Calculated properties

crystal & symmetry & functional & remark & formation energy from the elements [eV/atom] & measured \\
\hline
RuFe2Co & P4/mmm & MACE-MPA-0 (machine-learned potential) & - & 0.08 & - \\
WV & Pm$\bar{3}$m & PW91 & doubtful: it includes the strain energy of another functional's geometry & -0.08 & - \\
Ag3BiSe3 & R3c & AM05 & doubtful: it includes the strain energy of another functional's geometry & -0.11 & - \\
AlCd & R$\bar{3}$m & GGA-PBEsol & - & 0.11 & - \\
InB$_5$N$_6$ & P3m1 & PBE+D3(BJ) & - & -0.55 & - \\
Sn$_2$SSe & Pmm2 & GGA-PBEsol & - & -0.44 & - \\
ErRuNiSi2 & I-4m2 & MACE-MPA-0 (machine-learned potential) & - & -0.87 & - \\
ZrTaC$_2$ & P4/nmm & GGA-PBEsol & - & -0.81 & - \\
ZrNi & Pm$\bar{3}$m & LAK & - & -0.25 & ZrNi (Cmcm): formation enthalpy -97.1 kJ/mol, or -0.503 eV/atom (powder, calorimetry) \\
SnS2 & Fd-3m & SevenNet-0 (machine-learned potential) & - & -0.38 & SnS2 (P-3m1): formation enthalpy -154 kJ/mol (298 K) \\
Al$_2$PSb & R$\bar{3}$m & LDA & - & -0.19 & - \\
LiCu2 & P-3m1 & PET-OMat-S (machine-learned potential) & - & -0.02 & - \\
Be$_2$CsBO$_3$F$_2$ & R32 & revPBE+D3(BJ) & doubtful: it includes the strain energy of another functional's geometry & -2.76 & - \\
GaIn$_4$Sb$_5$ & R3m & WC & doubtful: it includes the strain energy of another functional's geometry & -0.07 & - \\
RuVO$_4$ & Cmmm & GGA-PBEsol & - & -1.75 & - \\
HfZrS$_4$ & P3m1 & rev-vdW-DF2 & - & -1.71 & - \\
ZrVF6 & Fm-3m & GGA-PBE & - & -3.31 & - \\
Ge$_6$SnSe$_7$ & I4/mmm & PET-OMat-S (machine-learned potential) & - & -0.23 & - \\
GePb$_2$ & P$\bar{3}$m1 & r²SCAN & doubtful: it includes the strain energy of another functional's geometry & 0.24 & - \\
InAuRb$_2$Br$_6$ & Fm$\bar{3}$m & SCAN & doubtful: it includes the strain energy of another functional's geometry & -1.27 & - \\
In$_3$GaPSb$_2$As & Pm & r²SCAN & - & -0.28 & - \\
MnTaZr & Imma & r²SCAN+rVV10 & doubtful: it includes the strain energy of another functional's geometry & 0.01 & - \\
MgSn2GeO4 & Cm & LDA & doubtful: it includes the strain energy of another functional's geometry & -1.73 & - \\
Zr$_2$SiC$_3$ & Cm & PET-OMat-S (machine-learned potential) & - & 0.21 & - \\
In$_3$AsSb$_2$ & I$\bar{4}$m2 & SCAN & - & -0.21 & - \\
MgSiSb$_2$ & Pna2$_1$ & PET-OMAD-S (machine-learned potential) & - & -0.02 & - \\
osmium ditelluride & Pa$\bar{3}$ & PET-MAD-S 1.6 (machine-learned potential) & - & -0.14 & - \\
Zr$_2$AlKO$_6$ & P4/mmm & GGA-PBEsol & - & -2.44 & - \\
SnSi$_4$Ge$_5$ & I$\bar{4}$ & GGA-PBEsol & - & 0.03 & - \\
Ga$_2$Na & I4/mmm & r²SCAN & - & -0.06 & - \\
Sc$_2$BN$_3$ & P$\bar{3}$m1 & GGA-PBE & doubtful: it includes the strain energy of another functional's geometry & -0.72 & - \\
Nb$_2$HfCN$_2$ & P$\bar{3}$m1 & GGA-PBE & doubtful: it includes the strain energy of another functional's geometry & -1.12 & - \\